Experimentally, SiC (R3m) has a volume of 10.33 Å³/atom (diffraction).
Task: estimate the DFT-PBEsol result for SiC in C2.
Answer: volume 10.6 Å³ per atom

Task: estimate the PET-OMat-S+D3(BJ) (machine-learned potential) result for orthorhombic GeSi₃O₈ in Immm.
Answer: volume 8.3 Å³ per atom

Task: estimate the DFT-PBE result for the (001) face of CrB-type strontium monosilicide (thickness t = 16.2 Å).
Answer: surface energy 0.57 J/m²

Task: estimate the DFT-PBE result for monoclinic Ba₃SrHg₂Bi₄ in Cm.
Answer: density of states within about 0.4 eV of the Fermi level 0.237 states/eV per atom

Task: estimate the PBE+D3(BJ) result for the Te_{S}[0] defect (site 5 of 5) in triclinic Mo₄Te₃S₅ in P1 (supercell of 24 atoms).
Answer: calculated widest gap near the Fermi level 0.567 eV and calculated gap between filled and empty levels 0.567 eV

Task: estimate the DFT-PBEsol result for tetragonal Pb₂ZrGeO₆ in I4mm.
Answer: calculated widest gap near the Fermi level 2.438 eV and calculated gap between filled and empty levels 2.438 eV

Task: estimate the DFT (LDA) result for rhombohedral BiSbSeTe₂ in R3m (remark: doubtful: the gap is so narrow that the bands may be crossed or inverted).
Answer: calculated smallest direct gap 0.145 eV

Q: What does SevenNet-l3i5+D3(BJ) (machine-learned potential) give for a vanadium-for-tin substitution in trigonal HfSnSe₄ in P3̄m1 (1 out of 4)?
A: The substitution energy is -0.62 eV.